Computed values

| Crystal | Space group | System | Method | Remark | Result | measured |
|---|---|---|---|---|---|---|
| ordered Hg0.2Mg0.8S | Cm | Cl substitutional on S (Cl_S) (site 2 of 5), 1 out of 15 | LAK | doubtful: the moment doesn't fit the electron count, so bands are partly filled on this k-mesh | calculated largest E_g near the Fermi energy 2.119 eV; calculated electronic gap between occupied and empty levels 0.000 eV | - |
| WMoS2O2 | - | sheet | PET-MAD-S 1.6 (machine-learned potential) | - | E_mix (reference: WMoO4 and WMoS4 sheets of the same type) 16.33 meV per atom | - |
| α-tin monoxide | P4/nmm | - | DFT-LDA | doubtful: the gap is so narrow that the bands may be crossed or inverted | calculated direct band gap 1.859 eV | smallest direct gap = 2.5 eV |
| Hf3ZrS8 | C2/m | neutral S vacancy (site 4 of 4), 24-atom cell, from the pure elements | PBE+D3(BJ) | - | defect formation energy 3.97 eV | - |
| zinc-blende BP | F-43m | (110) surface, 9.6 Å film | LAK | - | calculated direct band gap 1.980 eV | BP (F-43m): smallest direct gap = 4.25 eV (film, photo- and electroreflectance) |
| wurtzite ZnS | P63mc | neutral Zn vacancy, under -1% of biaxial strain in the (0001) plane, 36-atom cell | GGA-PBE | - | calculated largest E_g near the Fermi energy 2.128 eV; calculated electronic gap between occupied and empty levels 0.000 eV | undoped ZnS (2H, P63mc): band gap = 3.91 eV (2 K, gap at Gamma) |
| La4N2S3(100) slab | Pnnm | film thickness 6.8 Å | r2SCAN+D3(BJ) | - | surface formation energy 0.96 J/m2 | - |
| PdNiGe | P4/nmm | (100) surface, 7.3 Å film | PET-OMAD-S (machine-learned potential) | - | surface formation energy 1.69 J/m2 | - |
| AuInTe2 | P3m1 | - | GGA-PBE | - | average volume per atom 35.0 Å³ per atom | - |
| ordered Mg0.25Cd0.75O(010) slab | Amm2 | film thickness 13.0 Å | GGA-PBEsol | - | surface formation energy 0.78 J/m2 | - |
| tungsten phosphide | P-6m2 | neutral P self-interstitial (P_i), supercell of 36 atoms, under phosphorus-rich conditions | r²SCAN | - | defect formation energy 5.66 eV | - |
| PdPtSi(100) slab | I-4m2 | film thickness 8.0 Å | PET-OMAD-S (machine-learned potential) | doubtful | surface formation energy 1.54 J/m2 | - |
| Al2Ti(010) slab | Cmmm | film thickness 12.1 Å | GGA-PBEsol | - | average nearest-neighbor distance ⟨d_NN⟩ 2.707 angstrom; film thickness (nucleus to nucleus) 10.26 angstrom; minimum nearest-neighbour distance 2.662 angstrom | - |
| Cs2O8RbTa | I-42m | N substitutional on O (N_O) (7-fold site), 1 out of 16 | DFT-LDA | - | net spin magnetization integrated over the cell 1 μB; maximum local spin moment 0.306 μB | - |
| CoFe(110) slab | Pm-3m | film thickness 9.9 Å | GGA-PBEsol | - | electronic density of states near the Fermi level (within about 0.2 eV) 0.664 states/eV per atom; near-E_F spin polarization -56.78 %; maximum local spin moment 2.819 μB | - |
| CoSi2 | - | (110) film, about 10 Å thick, with Ni for the outermost Co | GGA-PBE | - | workfunction 4.72 eV | - |
| Li2Ag5 | C2/m | - | GGA-PBE | - | heat of formation -0.11 eV/atom | - |
| face-centered cubic nickel(110) slab | - | film thickness 9.8 Å | GGA-PBEsol | - | workfunction 4.60 eV | work function = 5.04 eV (fcc, single crystal, (110) face, photoemission) |
| cobalt aluminide | C2/m | neutral Al antisite on the Co site (Al_Co), supercell of 36 atoms, under aluminum-rich conditions | GGA-PBEsol | - | defect formation energy -0.30 eV | - |
| Sr3GaN3 | P63/m | - | GGA-PBE | - | unit-cell edge length a 7.617 angstrom; unit-cell parameter c 5.438 angstrom; ρ_calc 4.554 g/cm^3; average nearest-neighbor distance ⟨d_NN⟩ 2.196 angstrom; mean bond length at the Ga site for 3-fold coordination 1.928 angstrom | a = 7.584, c = 5.41 Å (hexagonal, 235 K), density = 4.616 g/cm³ (hexagonal, 235 K, X-ray density) |
| BiSb3 | R3m | Ge substitutional on Sb (Ge_Sb) (next to 6 Sb), 1 out of 21 | GGA-PBEsol | - | substitution energy 0.25 eV | - |
| alpha-gallium telluride | - | two-dimensional crystal, number of layers: 2 | PBE+D3 | - | calculated direct band gap 1.272 eV | GaTe (C2/m): band gap = 1.67 eV (nanostructure, 4 layers, room-temperature photoluminescence peak) |
| ordered InSe0.75S0.25 | P3m1 | neutral Se antisite on the S site (Se_S), relative to the pure elements, supercell of 32 atoms | MACE-MPA-0+D3(BJ) (machine-learned potential) | - | defect formation energy 0.13 eV | - |
| α-tungsten(110) slab | - | film thickness 8.9 Å | GGA-PBE | - | surface formation energy 3.34 J/m2 | W (Im-3m): mean surface energy = 2.9 J/m² (crystal-vapour) |
| TiNbO4 | P21/c | (001) surface, 5.1 Å film | GGA-PBE | - | EA 4.24 eV | - |
| Al4Mg3 | C2/m | Zn substitutional on Al (Zn_Al) (next to 6 Al and 6 Mg), Zn doping level: 3.12% | r²SCAN | doubtful: the cells may differ in a second way, such as a distortion that only some of them made, so their differences needn't come from the stated change | electronic density of states near the Fermi level (within about 0.4 eV) 0.377 states/eV per atom | - |
| Al6NbW | Cmmm | Zn substitutional on Al (Zn_Al) (site 1 of 3), 1 out of 24 | rev-vdW-DF2 | - | electronic density of states near the Fermi level (within about 0.4 eV) 0.270 states/eV per atom | - |
| CdMgO3Zn | P3m1 | P substitutional on O (P_O) (next to 3 Cd and 1 Mg), 1 out of 18 | GGA-PBEsol | - | unit-cell edge length a 3.358 angstrom; unit-cell parameter c 16.66 angstrom; average nearest-neighbor distance at the 4-coordinate dopant site 2.462 angstrom; lattice volume change on a per-atom basis 2.534 % | - |
| Ge2Hf2NiPt | P-4m2 | - | GGA-PBEsol | - | directionally averaged hole effective mass (harmonic mean) 0.468 m0 | - |
| ordered Si0.5Sn0.25Ge0.25 | P31m | - | r²SCAN | - | elastic modulus C44 39.88 GPa; ν_H 0.218; empirically estimated Vickers hardness 7.646 GPa; polycrystalline longitudinal sound velocity 5.735 km s⁻¹; aggregate shear-wave velocity V_S 3.445 km s⁻¹; Debye temperature (elastic) 392.9 K | - |
| HgPtSn(110) slab | F-43m | film thickness 11.3 Å | GGA-PBEsol | - | electronic density of states near the Fermi level (within about 0.2 eV) 0.507 states/eV per atom | - |
| vanadium(III) oxychloride | Pmmn | - | rev-vdW-DF2 | - | average volume per atom 16.2 Å³ per atom | volume = 16.44 Å³/atom (diffraction) |